DFT results

hexagonal ordered Hf0.5Ti0.5N (No. 194) / DFT-r2SCAN / calculated band-gap energy: 0.00 eV
Ti6AuIn (Pm-3) / DFT-PBEsol / shear elastic modulus: 70 GPa / modulus of elasticity: 179 GPa
rhombohedral Bi3O6Sc (No. 148) / DFT-r2SCAN / crystallographic density Dx: 7.95 g/cm^3 / energy relative to competing phases: 59 meV atom⁻¹ / atomization energy per atom: 4.66 eV atom⁻¹
orthorhombic NbRh2 (No. 65) / DFT-r2SCAN / r2SCAN plasma frequency: 4.18 eV / 300 K resistivity of 8-nm-wide square nanowires calculated with the r²SCAN functional: 24.3 uOhm cm / Ziman resistivity ρe-ph at T = 77 K: 3.06 uOhm cm / τ_Drude (300 K, r2SCAN): 12.9 fs / r2SCAN phonon-limited TCR at room temperature: 0.366 % per K / resistivity anisotropy ρ_max/ρ_min (r2SCAN): 1.98
monoclinic Ca2NbO6Y (No. 14) / r²SCANh / calculated minimum direct energy gap: 4.95 eV / calculated Eg (with SOC): 4.85 eV / crystallographic density Dx: 4.57 g/cm^3 / energy relative to competing phases: 9 meV atom⁻¹
tetragonal YVO4 (yttrium orthovanadate) (No. 141), temperature: 300, grain: 20 / Boltzmann equation in PET-MAD, on a structure that the potential relaxed and DFT didn't / off-diagonal fraction κOD/κL at room temperature (phonon Boltzmann transport, MLFF): 4.58 % / fraction of the scattering of heat-carrying phonons arising from four-phonon (4ph) processes at room temperature in a Boltzmann transport calculation with a machine learning interatomic potential (MLIP): 9.3 % / mean free path above which phonons carry half of the heat at room temperature (Boltzmann transport, machine-learned potential): 21.7 nm / κph(300 K) along a from Boltzmann transport with a machine-learned force field: 7.21 W/m-K / b-axis lattice thermal conductivity at room temperature (machine-learned interatomic potential, phonon BTE): 7.21 W/m-K / c-axis phonon thermal conductivity κph at room temperature (Boltzmann transport equation, MLFF): 12.71 W/m-K [expt.: thermal conductivity = 8.9 W/(m K) (in the basal plane, 295 K, quasi-one-dimensional flash method), thermal conductivity = 9.5 W/(m K) (single crystal, along c, undoped, approximate literature average)]
KCu2H3P2O8F2 (C2/m) / r²SCAN+U / heat of formation: -1.91 eV atom⁻¹
trigonal GeSiTe3 (No. 162) / Boltzmann equation in r²SCAN+rVV10 / wave-like tunneling fraction of the lattice thermal conductivity at room temperature from the Boltzmann transport equation with r2SCAN: 5.23 % / mean relative phonon linewidth at room temperature (dispersion-corrected r2SCAN): 2.0 %
tetragonal As4BeMgSi2 (No. 82) / DFT-r2SCAN / aa component of the lattice thermal conductivity tensor at room temperature (BTE with r2SCAN force constants): 30.67 W/m-K / lattice thermal conductivity along the b axis at room temperature (BTE, r2SCAN): 30.67 W/m-K / r2SCAN BTE lattice thermal conductivity along c at room temperature: 30.51 W/m-K / phonon mean-free-path at a normalised accumulated thermal conductivity of 0.5 at room temperature (Peierls–Boltzmann equation, r²SCAN): 202.2 nm / directionally averaged lattice thermal conductivity κl at room temperature for a monoisotopic composition (Peierls–Boltzmann equation, r2SCAN): 30.92 W/m-K / four-phonon scattering fraction for heat-carrying modes at room temperature from the Boltzmann transport equation with r2SCAN: 9.8 %
τ-B6Co21Hf2 / r²SCAN+DMFT at 600 K with a fixed double counting / sensitivity of the electrical resistivity to a factor-of-ten decrease in the assumed scattering rate: 35 % / paramagnetic PF (DMFT, 600 K): 0.0 μW/(cm K²) / paramagnetic DMFT electronic thermal conductivity at 600 K: 16.7 W/m-K
orthorhombic K2CrO4 (potassium chromate) (No. 62) / DFT-r2SCAN / crystallographic density Dx: 2.79 g/cm^3 / energy relative to competing phases: -171 meV atom⁻¹ / atomization energy per atom: 4.51 eV atom⁻¹ [expt.: density = 2.72 g/cm³ (293 K)]
monoclinic Bi3Pt2Sb(001) surface (No. 4) / DFT-r2SCAN / surface energy: 0.65 J m-2